Simulation summary

crystal	symmetry	method	shear modulus [GPa]	Young's modulus [GPa]	measured
HfTaC2	R-3m	r2SCAN	220	529	HfTaC2 (alloy, Fm-3m): Young's modulus 549 GPa (95.7% dense)
Sr3Ir2O7	P2/c, monoclinic	r2SCAN	53	143	-